DFT results

compound; symmetry; system; expt.; theory; remark; result
tetragonal AgHfGe₂; P4/nmm; (100) surface, 5.8 Å slab; -; r2SCAN+SOC; -; electron work function 4.4 eV
tetragonal OsRb₂O₄; I4̄2m; -; -; r2SCAN; -; atomic volume 25 Å³ per atom
ordered ZrSe₁.₅Te₀.₅; -; neutral Zr vacancy (next to 4 Se and 2 Te) in a sheet, supercell of 24 atoms; -; r2SCAN; -; "thickness between the outermost atoms 3.676 Å; average outward movement of the atoms coordinating the defect site -0.127 Å; largest displacement magnitude among host-lattice atoms 1.848 Å"
ZrTl₂Br₆; -; thin film exposing the (001) face, ~12 Å thick, indexed on the ordered crystal's axes, outermost Br replaced by Cl; -; N12-SX; -; E_vac − E_CBM 3.4 eV
Pd2AgZn; P4/mmm; -; -; LDA; -; DOS near EF (about ±0.4 eV) 0.265 states/eV per atom
monoclinic Al₆GaAg₂; C2/m; (100) surface, 16.9 Å slab; -; WC; -; DOS near EF (about ±0.2 eV) 0.446 states/eV per atom
CaAu2Zn5; Immm; neutral N interstitial, 24-atom cell, from the pure elements; -; PET-OMat-S (machine-learned potential); doubtful; formation enthalpy 0.8 eV
orthorhombic GaHf₅; Cmmm; (010) surface, 13.1 Å slab; -; HSE06; doubtful: it includes the strain energy of another functional's geometry; surface energy per unit area 2.1 J m⁻²
monoclinic NbZr₂Te₆; C2/m; 2D form, 1-layer; -; rVV10; -; formation energy -0.5 eV/atom
orthorhombic ordered BaMg₂Sn₁.₅Ge₀.₅; C222; Au substitutional on Mg (site 3 of 3), 1 out of 12; -; PBEsol; -; substitution energy E_sub -0.2 eV
triclinic In₄Ag₅; P1̄; -; -; PET-OMAD-S (machine-learned potential); doubtful; atomic volume 19 Å³ per atom
hexagonal RhSc₃Y₃Si₂; P6̄2m; -; -; r2SCAN+rVV10; doubtful: it includes the strain energy of another functional's geometry; formation energy -0.7 eV/atom
monoclinic PdAg₂O₂; C2/m; (110) surface, 8.5 Å slab; -; HSE06; -; "mean NN distance 2.062 Å; height difference between the highest and lowest nuclei in the film 7.618 Å; min. internuclear distance 1.897 Å"
monoclinic ordered Hg₀.₄Zn₀.₆Se₀.₂S₀.₄Te₀.₄; Cm; -; -; r2SCAN; -; enthalpy of mixing ΔH_mix from the Cm end members Hg₂Zn₃Se₃Te₂ and Hg₂Zn₃S₃Te₂ 1.649 meV atom⁻¹
monoclinic TaTe₂Br₂; C2/m; (110) surface, 11.1 Å slab; -; r2SCAN; doubtful: it includes the strain energy of another functional's geometry; surface energy per unit area 0.0 J m⁻²
β-MoMgO₄; -; Hf substitutional on Mo (site 1 of 2), 1 out of 4; MoMgO4 (C2/m): optical gap 4.97 eV (the energy at which the edge's Urbach tails converge, from 100 to 500 K, by optical absorption, on a single crystal); r2SCAN; -; "theoretical width of the largest electronic gap close to EF 2.421 eV; theoretical ε(lowest unoccupied) − ε(highest occupied) 0.373 eV"
AgIn3; Pm-3m; -; -; PBEsol; doubtful; DOS near EF (about ±0.4 eV) 0.407 states/eV per atom
orthorhombic Sc₄CSe₃; Cmmm; neutral C vacancy, supercell of 32 atoms; -; r2SCAN; -; "average outward movement of the atoms coordinating the defect site 0.301 Å; largest displacement magnitude among host-lattice atoms 0.402 Å"
Ag₃Au₈; -; thin film exposing the (100) face, approx. thickness: 13 Å, orientation: {510} (parent cubic basis), substitution: Cu for outermost Au; -; r2SCAN; -; DOS near EF (about ±0.2 eV) 0.265 states/eV per atom
tetragonal NiLaCa₂Ba; P4/mmm; neutral antisite La on the Ba sublattice, 30-atom cell, μi = μi(pure element); -; vdW-DF2; -; formation enthalpy 0.3 eV
tetragonal MoZr₂Ge₂; P4/mbm; -; -; PBEsol; -; DOS near EF (about ±0.4 eV) 0.388 states/eV per atom
rhombohedral Cu₂LaTlCl₆; R3̄; -; -; DD-RSH-CAM; -; median photon energy of the optical transitions 11.92 eV
cubic CrNaF₆; Fm3̄m; -; -; LDA; -; magnetic moment 0.1 μB per atom
RbKNaCuF6; F-43m; -; -; PBEsol+U; -; magnetic moment 0.2 μB per atom
Pd2NiTe2; Ibam; (010) surface, 16.9 Å film; -; r2SCAN+rVV10; -; electron work function 4.7 eV
tetragonal In₂Ag₂Ba; P4/nmm; (100) surface, 9.5 Å slab; -; vdW-DF3-opt1; doubtful: the cells may differ in a second way, such as a distortion that only some of them made, so their differences needn't come from the stated change; electron work function 3.7 eV
monoclinic ordered Cd₀.₂₅Zn₀.₇₅Se₀.₅Te₀.₅; Cm; -; -; HISS; -; "theoretical lowest direct bandgap 1.847 eV; hole effective mass (harmonic mean over directions) 0.296 m0"
tetragonal ordered Pt₃Al₀.₅Ga₀.₅; I4̄2m; -; -; MACE-MPA-0 (machine-learned potential); -; enthalpy of mixing ΔH_mix from the I4/mcm end members Pt₃Al and Pt₃Ga 2.225 meV atom⁻¹
monoclinic BeP₂; P2₁/c; (001) surface, 6.9 Å slab; -; rSCAN; -; VBM depth below vacuum 5.3 eV
Sc3BC3; -; (110) film, about 12 Å thick (on the ordered crystal's own axes), with Mg for the outermost Sc; -; HSE06; -; electron work function 4.6 eV
rhombohedral Al₂Mo₅Ti; R3̄m; -; -; r2SCAN+SOC; -; DOS near EF (about ±0.4 eV) 1.072 states/eV per atom
monoclinic AlGaCaS₄; C2/c; Co substitutional on Ga, 1 out of 6; -; PBEsol; -; "M_tot per cell 4 μB; maximum spin magnetic moment on a single atom 2.332 μB"